Simulation summary

| formula | symmetry | theory | remark | result | experiment |
|---|---|---|---|---|---|
| dioptase (CuSiO3·H2O) | - | optB88-vdW | - | G (polycrystalline average) 39.1 GPa; isotropic Young's modulus 103 GPa; isotropic transverse contraction ratio 0.314; elastic tensor component C11 147 GPa; elastic tensor component C12 69.8 GPa; elastic tensor component C13 58.8 GPa | - |
| In4(P2S6)3 | P21/c | LAK | - | formation energy -0.52 eV per atom | - |
| hashemite (BaCrO4) | - | HSEsol | - | theoretical minimum direct energy gap 4.57 eV | band gap 2.6 eV |
| linnaeite (Co3S4) | - | rev-vdW-DF2 | - | formation energy -0.54 eV per atom | formation enthalpy -359.2 kJ/mol (298 K) |
| α-BiB3O6 | - | PBEsol, Reuss's bound, as under hydrostatic pressure | - | bulk modulus 22 GPa | bulk modulus 38 GPa (high-pressure powder XRD) |
| alpha-Na2B4O7 | P-1 | DFT-LDA | - | unit-cell edge length a 6.430 Å; length of lattice vector b 8.505 Å; cell length c 10.274 Å; α 93.05 deg; crystallographic angle β 94.89 deg; γ 90.36 deg | - |
| YB6 | Pm-3m | revPBE+D3 | - | unit-cell edge length a 4.059 Å | a = 4.113 Å (cubic, CsCl type) |
| TiRh3 | Pm-3m | rVV10 | - | formation energy -0.61 eV per atom | - |
| schafarzikite (FeSb2O4) | - | vdW-DF-cx | without LO-TO splitting | ω_max(Γ) 632 cm⁻¹ | highest zone-centre phonon 709 cm⁻¹ (polarised Raman) |
| skutterudite CeRu4Sb12 | - | revPBE | - | bulk modulus 90 GPa | bulk modulus 96.6 GPa (filled skutterudite, single crystal, 4.2 K, ultrasonic phase comparison) |
| tetragonal MoSi2 | - | r2SCAN-L | - | unit-cell edge length a 3.211 Å; cell length c 7.829 Å | a = 3.203, c = 7.855 Å (MoSi2 type) |
| NaMnF3 | Pnma | GGA-PBE | - | bulk modulus 60 GPa | - |